First-principles data

- CdMgS$_2$ (I-42d): WC atomic volume 24 Å³ per atom
- MnPdNi (C2/m), at 2.5 GPa: PBEsol atomic volume 13 Å³ per atom
- TiAl3-type VPt$_3$: r2SCAN+rVV10 net spin moment 0.3 μ_B/atom; vs experiment: saturation moment per atom 0.025 μB (4.2 K, high-field magnetization to 150 kOe)
- YHfSb (P4/nmm): PET-MAD-S 1.6 (machine-learned potential) bulk modulus B$_0$ 77 GPa
- Mg$_2$ZrNi$_4$Ge (P4/mmm), at the lattice parameters of Mg$_2$ZrRh$_4$Ge: HSE06 calculated bandgap energy 0.0 eV
- Ca2NbO4 (I4/mmm): PBEsol+DMFT max. long-lived d moment (PM state) 0.339 Bohr magnetons, largest unscreened (instantaneous) d-shell local moment 1.490 Bohr magnetons, quasiparticle mass renormalization 1.355
- Sn$_4$Se$_3$Te (Pm): HSE06 calculated smallest valence-to-conduction band gap at the same k-point 1.110 eV
- V$_4$Nb$_5$ (I4/mmm): PBEsol atomic volume 16 Å³ per atom
- C$_{16}$H$_{12}$O$_2$ (P2$_1$): r2SCAN+D3(BJ)-ATM calculated bandgap energy 3.0 eV
- Pb$_3$Zn$_5$S$_6$Te$_2$ (P3m1): PET-OMAD-S (machine-learned potential) atomic volume 26 Å³ per atom
- C15 ZrFe2 (Fd-3m): WC electronic DOS in a window of about ±0.2 eV centered on the Fermi energy 0.770 states/eV per atom, spin polarisation of the electronic states near the Fermi level -12.42 %, maximum spin magnetic moment on a single atom 1.919 Bohr magnetons; vs experiment: ordered moment 1.56 μB (MgCu2 type, for Fe)
- Pt$_2$In (P6$_3$/mmc), -1% biaxial strain parallel to (0001): MACE-MPA-0 (machine-learned potential) E(ε) − E(0) 3.949 meV/atom, mean in-plane stress (negative in compression) -3.740 GPa
- alpha-sodium monouranate, [010], [100] shear strain component = +3%: r²SCAN frequency of the lowest Γ-point optical mode (negative values denote imaginary frequencies) 57.78 cm^-1, orientationally averaged electronic relative permittivity ε$_r$,∞ 3.579, isotropically averaged refractive index n(λ → ∞) 1.892
- Ga$_7$P$_2$N$_4$Sb (R3m): HSE12s calculated bandgap energy 0.0 eV
- Al$_4$GaNP$_4$ (Imm2), uniaxial strain ∥ [001]: +2%: r²SCAN d$_{max}$ from Ga to its first coordination shell 2.368 Å, average transverse strain -0.638 %
- La$_2$NiPdZn (Imm2): PBEsol formation enthalpy -0.5 eV atom⁻¹
- SnGe$_3$Pb$_6$ (Imm2): PET-MAD-S 1.6 (machine-learned potential) atomic volume 35 Å³ per atom
- Sr$_4$SSe$_3$ (P4/mmm): CAM-B3LYP calculated bandgap energy 6.0 eV
- BiAlPAs (Cm): r²SCAN atomic volume 27 Å³ per atom
- Ni2NbGe2 (I4/mmm): PBEsol calculated bandgap energy 0.0 eV
- MnPdSeS$_3$ (Cm), +1.6% axial strain along [010] at fixed cross-section: HSE06 calculated bandgap energy 0.0 eV
- KAlS$_2$ (C2): PET-MAD-S 1.6 (machine-learned potential) Hill shear modulus 7.92 GPa, E$_{Hill}$ 20.71 GPa, Voigt-Reuss-Hill Poisson ratio ν$_{VRH}$ 0.307, polycrystalline longitudinal elastic wave velocity v$_l$ 3.993 km/s, isotropic aggregate V$_S$ 2.108 km/s, Debye temperature from elastic constants 225.0 K
- wurtzite zinc(II) selenide: HISS atomic volume 23 Å³ per atom; vs experiment: volume 22.39 Å³/atom (diffraction)
- MgIrRuFeC (Pmmm): r2SCAN+rVV10 (remark: not the ground state) net spin moment 0.6 μ_B/atom